PET-MAD-S 1.6 (machine-learned potential) gives Ta₂W₃Mo₂ in R-3m (biaxially strained by +2% in the (0001) plane, cell otherwise fixed) a strain energy of 18.60 meV per atom and an average in-plane stress (σxx + σyy)/2 (tensile > 0) of 8.777 GPa.
HSE06 gives Nb₅MoPt₄ in P4/mmm a DOS within ~0.2 eV of EF of 0.649 states/eV per atom.
PBEsol predicts that cubic Laves phase NbCo₂ has a mean atomic volume of 12.2 Å^3/atom. In the lab, it shows a volume of 12.95 Å³/atom (diffraction).
r2SCAN predicts that NaScSn₂O₆ in R3 has a CBM effective mass of 0.40 m_e.
r2SCAN gives Y₅S₇ in C2/m a mean atomic volume of 22.9 Å^3/atom.
PBEsol gives Lu₆AsS₄ in Cmcm a theoretical density of 9.508 g/cm^3, an average nearest-neighbor distance of 2.627 Å, a lattice parameter along the a axis of 3.736 Å, a unit-cell parameter b of 12.26 Å, a unit cell dimension c of 19.11 Å and an average first-shell bond length around the Lu site of 2.682 Å.
r2SCAN+SOC gives InGa₆N₄As₃ in R3m (biaxially strained by +1% in the (0001) plane) a DOS within ~0.4 eV of EF of 0.085 states/eV per atom.
r2SCAN predicts that Mo₄Al in I4/m has a mean atomic volume of 15.4 Å^3/atom.
HISS gives C₈H₁₆N₂O₈S₂ in P-1 (-1.5% axial strain in the [001] direction) a computed direct band gap of 5.433 eV.
PBEsol gives FeCoPd₄Ni₁₀ in C2/m (+0.5% axial strain in the [010] direction) a total magnetic moment per atom of 0.74 μ_B/atom.
PET-OMat-S (machine-learned potential) predicts that D023 Pd₃In (biaxially strained by +1% in the (001) plane, cell otherwise fixed) has a strain energy of 2.926 meV per atom and an average in-plane stress (σxx + σyy)/2 (tensile > 0) of 2.773 GPa.
BLYP predicts that PbCl2-type cadmium difluoride (remark: doubtful) has an orientationally averaged effective hole mass (harmonic average) of 5.464 m_e.
rVV10 predicts that C₁₀H₆N₂O₄ in P-1 (at 4.5 GPa) (remark: doubtful: the cell isn't fully relaxed) has a computed bandgap of 1.62 eV.
r2SCAN predicts that TaW2Sn in Ama2 has a lattice parameter along the a axis of 5.168 Å, a unit-cell parameter b of 7.311 Å, a unit cell dimension c of 7.303 Å, a theoretical density of 16.07 g/cm^3 and an average nearest-neighbor distance of 2.655 Å.
r2SCAN gives CuPtF₆ in P-31c a theoretical density of 6.501 g/cm^3, an average nearest-neighbor distance of 1.959 Å, a lattice parameter along the a axis of 4.872 Å, a unit cell dimension c of 9.259 Å and an average Cu-site bond length (6 nearest neighbors) of 1.990 Å.
PBEsol gives NiAg₄ in Immm an E_f of 0.14 eV atom⁻¹.
PBEsol predicts that MnCo₄Ni₄ in I4/mmm has an aggregate shear-wave velocity VS of 3.300 km/s and a Debye temperature ΘD from the average sound velocity of 499.0 K.
SCAN gives LaCoZn3 in Pm-3m a DOS within ~0.2 eV of EF of 0.621 states/eV per atom, a spin polarization near the Fermi level of -5.65 % and a maximum local spin moment of 1.175 μB.
PET-MAD-S 1.6+D3(BJ) (machine-learned potential) predicts that TeAsI in P3m1 has an E_f of -0.26 eV atom⁻¹.
optB86b-vdW gives IrCo₄Ag in P3m1 a DOS within ~0.2 eV of EF of 0.854 states/eV per atom, a spin polarization near the Fermi level of -32.86 % and a maximum local spin moment of 1.682 μB.
HSE06 predicts that lithium rubidium molybdate in P31c (biaxially strained by -0.5% in the (0001) plane) has a mean atomic volume of 18.3 Å^3/atom.
HSEsol gives bcc Ar in Im-3m a computed bandgap of 10.14 eV. When Ar (Fm-3m) is measured, the band gap is 14.16 eV (limit of the j=3/2 exciton series).
WC gives HfCu₆Sb in P4/mmm a computed bandgap of 0.00 eV.
PET-MAD-S 1.6 (machine-learned potential) gives InAl₃As₂Bi₂ in P3m1 (remark: without LO-TO splitting) a highest Γ-point phonon frequency of 355 cm^-1.